In1 N4 Sc3 in C2/m, C2/m ordering, 42% unlike pairs; GGA-PBE (remark: doubtful: it includes the strain energy of another functional's geometry); energy difference ΔE with respect to the C2/m arrangement having 46% dissimilar-atom pairs: -10.61 meV atom⁻¹
NaOH (caustic soda) in R3m, shear strain of +2.25% between the [0001] and [11-20] directions; HSEsol; calculated lowest direct band-gap energy E_dir: 5.144 eV
Pt3Zn3As2 in Pmm2; MACE-MPA-0 (machine-learned potential); formation enthalpy: -0.18 eV/atom
Al2 Ga1 In1 N12 Sc8 in P-1, -4.5% biaxial strain parallel to (001), zero out-of-plane strain; PET-OMat-S (machine-learned potential); strain energy: 77.72 meV atom⁻¹; half-trace of the in-plane stress tensor (compression negative): -27.75 GPa
Al2 Th1 in P6/mmm, ε_[0001] = +2.4%, uniaxial; MACE-MPA-0 (machine-learned potential); strain energy: 2.533 meV atom⁻¹; uniaxial tensile stress (negative in compression): 1.546 GPa
Pb4 S1 Se1 Te2, ultrathin sheet; HSE; calculated bandgap: 0.84 eV
Al6 Hf1 O12 Sr1 in C2; GGA-PBE; hole effective mass (harmonic mean over directions): 3.140 m_0
Al1 Eu2 Ge3 in Pnma; PBE+U; maximum local spin moment: 6.730 μ_B
cubic K3Bi in Fm-3m; GGA-PBEsol; calculated lowest direct band-gap energy E_dir: 0.251 eV
Pb1 Se1 Sn1 Te1 in R3m, uniaxially strained by -3.6% along [0001], zero transverse strain; revTPSS; calculated bandgap: 0.00 eV
Sc3GaO6 in R3, +1.2% uniaxial strain along [1-100]; DFT-LDA (remark: doubtful); hole effective mass (harmonic mean over directions): 1.317 m_0
Ag1 H2 Zn1 in P4/mmm; GGA-PBEsol; D(E) averaged from about 0.2 eV below to about 0.2 eV above EF: 0.171 states/eV per atom; average Fermi velocity: 10.40 10⁵ m/s
Nb3MoS5Se3 in Pm; PBE+D3(BJ); average volume per atom: 19.2 Å³/atom
I1 In2 P1 in P3m1, +1.6% biaxial strain parallel to (0001), zero out-of-plane strain; DFT-LDA; D(E) averaged from about 0.4 eV below to about 0.4 eV above EF: 0.220 states/eV per atom
wurtzite mercuric selenide; Stillinger-Weber (force field) (remark: without LO-TO splitting); ω_max(Γ): 216 cm⁻¹ [experiment: HgSe (F-43m): highest zone-centre phonon 133 cm⁻¹ (90 K, Raman scattering)]
ZrO2 (zirconium oxide) in Fm-3m, lattice parameters set to CeO2 values; GGA-PBE; calculated lowest direct band-gap energy E_dir: 3.183 eV [experiment: unstrained ZrO2 (monoclinic, P21/c): smallest direct gap 5.3 eV (electron energy loss spectroscopy)]
rhombohedral vanadium trioxide, shear strain of +4.5% between the [11-20] and [1-100] directions; GGA-PBEsol (remark: doubtful); D(E) averaged from about 0.2 eV below to about 0.2 eV above EF: 0.331 states/eV per atom; spin polarization ratio near the Fermi energy: 21.13 %
InGa3Se2S2 in P3m1, +1.2% biaxial strain in the (0001) plane; PBE+D3(BJ); strain energy: 2.053 meV atom⁻¹; half-trace of the in-plane stress tensor (compression negative): 1.222 GPa
CoFePdNi5 in P4/mmm; r²SCAN+rVV10; magnetic moment: 1.15 Bohr magnetons per atom
Al1 B2 Ga1 N4 in P-42m; GGA-PBEsol; formation enthalpy: -0.90 eV/atom
Bi1 Cl6 Rb3 in Fm-3m, lattice parameters set to Cs3BiCl6 values; GGA-PBEsol; calculated bandgap: 3.89 eV
Ge1 O6 Sn1 Zn2 in R3, under biaxial strain of +1.6% in the (10-10) plane; GGA-PBEsol (remark: doubtful); hole effective mass (harmonic mean over directions): 2.364 m_0
Co3 Li1 O6 in C2/m, +2% biaxial strain parallel to (001), zero out-of-plane strain; GGA-PBEsol; magnetic moment: 0.20 Bohr magnetons per atom
Au1 In1 Se2 in P3m1; PET-MAD-S 1.6 (machine-learned potential); c44: 4.66 GPa; Poisson's ratio (Hill): 0.390; longitudinal wave velocity of the polycrystalline aggregate: 2.883 km s⁻¹; polycrystalline transverse sound velocity: 1.224 km s⁻¹; Debye temperature from elastic wave velocities: 135.6 K